NaLa2TaO6 (P21/c); GGA-PBE; crystallographic density Dx: 6.72 g cm⁻³; energy relative to competing phases: -20 meV/atom; E_coh: 6.71 eV/atom
NbI4 (Cmc21); r²SCAN+D4; crystallographic density Dx: 5.30 g cm⁻³; energy relative to competing phases: 6 meV/atom [experiment: density = 5.6 g/cm³]
SrLaCuFeO5 (P4mm); r²SCAN+U; net magnetization: 0.00 μ_B/atom
La2MgIrO6 (P21/c); r²SCAN; maximum local magnetic moment: 0.45 μB [experiment: ordered moment = 0.6 μB (for Ir, new refinement of earlier neutron powder data)]
BaSeO4 (Pnma), start: r²SCAN; GW (G0W0@r²SCAN); calculated Eg: 7.48 eV
CdGa4Sb4S (R3m); HSE; calculated Eg^dir: 0.76 eV
MnIn2O4 (Fd-3m); GGA-PBE; net magnetization: 0.00 μ_B/atom
TlLu2S2I3 (Imm2); GGA-PBE; average volume per atom: 41.0 Å3/atom
Mn5AlTe8 (P3m1); HSE; calculated Eg^dir: 0.44 eV
BaZnAsF (P4/nmm); r²SCAN; net magnetization: 0.00 μ_B/atom
LiBiS2 (R-3m); r²SCAN; net magnetization: 0.00 μ_B/atom
MnSeO3 (Pnma); r²SCAN; formation energy from the elements: -1.33 eV/atom [experiment: MnSeO3 (amorphous): formation enthalpy = -165.9 kcal/mol, or -1.439 eV/atom (298 K, solution calorimetry)]
CsAgWO4 (I-4); r²SCAN+rVV10; net magnetization: 0.00 μ_B/atom
GdTiSi (P4/nmm); r²SCAN; crystallographic density Dx: 6.15 g cm⁻³; energy relative to competing phases: -23 meV/atom; E_coh: 5.17 eV/atom; N(EF): 0.66 per eV per atom
Tl4AgInTe4 (I222); HSE; calculated Eg: 0.90 eV
LiCrVF6 (P-31c); r²SCAN+U; crystallographic density Dx: 3.89 g cm⁻³; energy relative to competing phases: 15 meV/atom
TlAlF6 (Imma); HSE; calculated Eg^dir: 5.14 eV
Cs2SbBrCl4 (Cm); r²SCAN+rVV10; net magnetization: 0.00 μ_B/atom
NaLiHgO2 (P4/nmm); r²SCAN; net magnetization: 0.00 μ_B/atom
FeI2 (P-3m1); r²SCAN+U+rVV10; average volume per atom: 32.3 Å3/atom
ordered spinel LiFe5O8; r²SCAN+U; formation energy from the elements: -1.79 eV/atom
Sr2Zn2As3 (C2/m); r²SCAN; formation energy from the elements: -0.95 eV/atom
SiPNCl6 (P-1); r²SCAN+rVV10; crystallographic density Dx: 2.19 g cm⁻³; energy relative to competing phases: 106 meV/atom; E_coh: 3.41 eV/atom
ordered Na2.5Li0.5Sb (Pmmn); r²SCAN; crystallographic density Dx: 2.77 g cm⁻³; energy relative to competing phases: 7 meV/atom; E_coh: 2.11 eV/atom
Fe3O4Br (Cc); GGA-PBE; crystallographic density Dx: 3.01 g cm⁻³; E_coh: 4.66 eV/atom
LiB2H7 (Cc); GGA-PBE; crystallographic density Dx: 0.59 g cm⁻³; energy relative to competing phases: 47 meV/atom; E_coh: 3.20 eV/atom
CoFeTa4O12 (Cmmm); r²SCAN+U; average volume per atom: 11.6 Å3/atom
NbSiSb (P4/nmm); r²SCAN+rVV10; net magnetization: 0.00 μ_B/atom
Hf2Cr3Re (P63/mmc); r²SCAN; incompressibility: 161 GPa
RbLiMnO2 (Amm2), start: HSE06; DFT (HSE06); HSE06 generalized Kohn–Sham gap underlying the G₀W₀ calculation: 1.92 eV
CsMnFeP2 (Cmme); r²SCAN+rVV10; average volume per atom: 22.7 Å3/atom
NaMn2CrO6 (P63/m); r²SCAN+rVV10; elastic shear modulus: 39 GPa; E-modulus: 101 GPa